DFT results

According to DFT (PBEsol), In3Ga2AlSb6 (space group P-4m2) has a lowest optical phonon frequency at Γ (imaginary shown as negative) of 32.86 1/cm, an average lattice thermal conductivity at 300 K of 10.54 W m-1 K-1, a κ_L (⊥ c, 300 K) of 11.64 W m-1 K-1, a c-axis lattice thermal conductivity at 300 K of 8.342 W m-1 K-1 and an isotropic average of the lattice thermal conductivity tensor at 300 K in the absence of isotopic disorder of 10.62 W m-1 K-1. According to DFT-LDA, trigonal InCdCrF₆ (space group #149) (remark: doubtful: it relaxed to a cell whose proportions differ from the given one's by over 8%) has a calculated band gap E_g of 1.45 eV. According to DFT (PBEsol), In4Ga2Sb3As3 (space group P3m1) has an average volume per atom of 29.5 Å³ per atom. According to DFT (PBEsol), tetragonal HgTi₂ (space group #139) has a DOS within ~0.2 eV of E_F of 0.809 states/eV per atom, an average Fermi velocity of 2.690 10⁵ m/s, a polycrystalline shear modulus in the Voigt-Reuss-Hill approximation of 42.23 GPa, a VRH-averaged elastic modulus E of 113.4 GPa, a C11 of 205.6 GPa and a C12 of 55.43 GPa. At the vdW-DF level, tetragonal Ag₃Ti₅ (space group #115) shows a magnetic moment per atom of 0.20 μ_B/atom. At the MN15 level, Ag2SiS3 (space group Cmc21) shows a calculated band gap E_g of 4.05 eV. At the r2SCAN meta-GGA level, rhombohedral ZnSe (space group #160) shows a lowest optical phonon frequency at Γ (imaginary shown as negative) of 44.36 1/cm, an average high-frequency dielectric constant of 6.351 and an orientationally averaged refractive index in the long-wavelength limit of 2.520. Experimentally, ZnSe (F-43m) has an electronic permittivity of 6 and a refractive index of 2.4462 (polycrystal, at 2000 nm, 293 K). According to rVV10, orthorhombic SBr (space group #41) (remark: doubtful: it relaxed to a cell whose proportions differ from the given one's by over 8%) has an average volume per atom of 28.3 Å³ per atom. Measurements on it find a volume of 30.02 Å³/atom (diffraction).